Formula; Space group; Case; Method; Remark; Computed band gap [eV]; experimental value
Ag2Al2STeSe2; C2; +0.5% biaxial strain in the (001) plane; HSE06 hybrid DFT; -; 2.3; -
TaCo2Al; Fm-3m; -1.5% biaxial strain in the (001) plane; HSE06 hybrid DFT; -; 0.0; -
Zn2Sn2P3Sb; C2, #5; -; r2SCAN+SOC; -; 0.6; -
In2P2S2Te5Se; P1, #1; +0.5% uniaxial strain along [010]; GGA-PBEsol; -; 0.5; -
BaSnAs; P2_1/m, #11; -; HSE06 hybrid DFT; -; 0.0; -
InSnF5; Immm; +0.75% biaxial strain in the (001) plane; HSE06 hybrid DFT; -; 3.2; -
Ca2BiBr; R-3m, #166; on the lattice of Ca2BiI; r2SCAN meta-GGA; -; 1.1; -
Y2ZnIn; P4/mmm, #123; -1.2% uniaxial strain along [001]; HSE06 hybrid DFT; -; 0.0; -
Al2BAs3; Imm2, #44; -; HSE06 hybrid DFT; -; 1.4; -
K4ZnSb2; R-3m; -; WC; -; 0.9; -
coesite (SiO2); C2/c, #15; +1.2% biaxial strain in the (100) plane; DD-r2SCANH; -; 10.2; unstrained SiO2 (phase not stated): band gap = 9.0 eV (indirect)
Ti3Cu2; I4/mmm; -; vdW-DF2; -; 0.0; -
2H-CuAlO2; -; -1% biaxial strain in the (11-20) plane; HSE06 hybrid DFT; -; 3.6; -
Ga3AlN4; I-42m, #121; -; GGA-PBEsol; -; 2.3; Al0.25Ga0.75N (alloy): optical gap = 4.2 eV (film, nanostructure, 10 K, approximate absorption edge, waveguide layer in GaN quantum dot heterostructure, photoluminescence excitation)
NaTlI2; R3m, #160; -; r2SCAN+SOC; -; 2.7; -
Cs2SrF4; I4/mmm, #139; +1% biaxial strain in the (001) plane, other dimensions held; WC; -; 5.7; -
HfThSi2O8; I-4m2, #119; -; DD-PBE0; -; 7.3; -
HgPbSe2; Pmc2_1, #26; -; B3PW91; -; 1.9; -
NaInS2; P-3m1; -; HSE06 hybrid DFT; -; 3.0; NaInS2 (R-3m): band gap = 2.3 eV
RbGaIn2Cl6; R3, #146; -; DD-r2SCANH; -; 5.0; -
MgSnHg2S4; I-42m, #121; -; GLLB-SC; -; 1.1; -
Hf2ZrTiN4; P-6m2, #187; -; HSE06 hybrid DFT; -; 0.0; -
InGa3P3As; R3m, #160; -1.5% biaxial strain in the (0001) plane; MS0; doubtful: the differences between the cells may be largely numerical noise or rounding; 0.7; -
Sc2MgS4; R3m, #160; -; r2SCAN meta-GGA; -; 1.1; Sc2MgS4 (Fd-3m): band gap = 3.0 eV (powder, 300 K, optical)
RbK3Zn2As2H2; Pm, #6; -; GW (G₀W₀@PBEsol); -; 2.5; -
SrMoF6; P312, #149; -; HISS; -; 3.5; -
Ag5Cu; Pmmm, #47; -; AM05; -; 0.0; -
Hf3Pt2SSe9; P3m1, #156; -; HSE06 hybrid DFT; -; 0.7; -
YCd2SbO6; R3, #146; -; HSE06 hybrid DFT; -; 3.5; -
Pb5Se4Te; R-3m, #166; at 2 GPa; HSE06 hybrid DFT; -; 0.7; -
BaMg2Ge2; Fmmm; -; DFT-LDA; -; 0.0; -
Cd2Hg3Te5; R3m; -; r2SCAN meta-GGA; -; 0.0; -